When Rb3Fe2CoF9 (P4/mmm, #123) is calculated with PBE+U, the magnetization M is 0.33 μ_B/atom.
We ran r²SCAN on Si4GeC3 (P-43m, #215) ([111] axis strained uniaxially by +2%) and found that its V/N is 12.9 Å^3/atom.
When BiNbO4 (Cmmm) is calculated with r²SCAN, the me* is 0.61 m_e.
We ran SCAN on CuIr (P-6m2) and found that its V/N is 12.9 Å^3/atom.
We ran r²SCAN on HfZrSi2O8 (Cm, #8) and found that its V/N is 11.6 Å^3/atom.
Measurements on unstrained CdO (Fm-3m) find a volume of 12.94 Å³/atom (diffraction). When zinc-blende cadmium oxide (+1.5% (001) biaxial strain) is calculated with LAK, the V/N is 17.3 Å^3/atom.
We ran WC on PtPdNi2Ge4 (Pm) (remark: doubtful: the average over energy may be far from the value at the Fermi level itself, and can even change the other way) and found that its D(E) averaged from about 0.2 eV below to about 0.2 eV above EF is 0.304 states/eV per atom.
When antiferrodistortive strontium titanate (+1.5% biaxial strain parallel to (001), zero out-of-plane strain) is calculated with PBEsol, the average nearest-neighbor distance is 2.110 Å, the min. O–1NN distance is 1.954 Å and the longest O–X distance (X = first-shell neighbor) is 1.976 Å.
When Sr5CaSnGeO2 (Amm2, #38) is calculated with MACE-MPA-0 (machine-learned potential), the E_form is -1.53 eV/atom.
When MoAl (Cmmm, #65) is calculated with MACE-MPA-0 (machine-learned potential), the bulk modulus B0 is 199 GPa.
When Bi8Te9 (R-3m, #166) ([11-20] axis strained uniaxially by +1.5%) is calculated with PET-MAD-S 1.6+D3(BJ) (machine-learned potential), the energy relative to the unstrained structure is 0.820 meV per atom and the uniaxial stress (+ tensile, − compressive) is 0.489 GPa.
When HfWTi3C5 (R3m, #160) (-0.5% (0001) biaxial strain) is calculated with PET-OMat-S (machine-learned potential), the V/N is 10.6 Å^3/atom.
When Bi2Sb2Se3Te3 (Cm) is calculated with HSE06@PBE, the theoretical minimum direct band gap is 0.449 eV.
In the lab, CdTe (P63mc) shows a band gap of 1.47 eV (film, UV-Vis absorption). We ran r²SCAN on wurtzite cadmium telluride and found that its theoretical band-gap energy is 1.23 eV.
When In6PNAs4 (Pmm2, #25) is calculated with GFN1-xTB (tight binding), the V/N is 25.3 Å^3/atom.
We ran LAK on ThCr2Si2-type BaCo2As2 (I4/mmm) (spins alternating (001) planes) and found that its D(E) averaged from about 0.4 eV below to about 0.4 eV above EF is 0.686 states/eV per atom and its maximum site-projected spin moment is 0.740 Bohr magnetons.
When brookite TiO2 (Pbca) (+1.6% biaxial strain in the (010) plane, other dimensions held) is calculated with PET-MAD-S 1.6 (machine-learned potential), the energy relative to the unstrained structure is 6.767 meV per atom and the ⟨σ∥⟩ (tension positive) is 6.103 GPa.
When Sn2PbSi5 (Cmm2, #35) (+2% (001) biaxial strain) is calculated with revPBE, the D(E) averaged from about 0.2 eV below to about 0.2 eV above EF is 0.064 states/eV per atom.
When Nd2AlGaO6 (R-3) (+1.5% biaxial strain in the (0001) plane) is calculated with PW91, the D(E) averaged from about 0.2 eV below to about 0.2 eV above EF is 3.123 states/eV per atom, the spin polarization near the Fermi level is 100 % and the maximum site-projected spin moment is 3.004 Bohr magnetons.
We ran PET-OMat-S (machine-learned potential) on beta-MgPd3 (Pm-3m, #221) and found that its E_form is -0.48 eV/atom.
When TaCr3VN5 (Cm, #8) ([010] axis strained uniaxially by +3.6%) is calculated with SCAN, the D(E) averaged from about 0.2 eV below to about 0.2 eV above EF is 0.746 states/eV per atom, the energy relative to the unstrained structure is 18.39 meV per atom and the uniaxial stress (+ tensile, − compressive) is 18.41 GPa.
When K2Li3GaO4 (P2_1/c, #14) (-1.6% (001) biaxial strain) is calculated with PET-OMat-S+D3(BJ) (machine-learned potential), the energy relative to the unstrained structure is 2.595 meV per atom and the ⟨σ∥⟩ (tension positive) is -2.221 GPa.
When YAg2P2 (I4/mmm, #139) is calculated with PBE, the lowest Γ-point phonon frequency excluding acoustic modes (imaginary reported as negative) is 41.00 cm^-1.
When a sheet of HfTi3Se6S2 (on the lattice of HfSn3Se6S2) is calculated with PBE, the IP is 5.69 eV.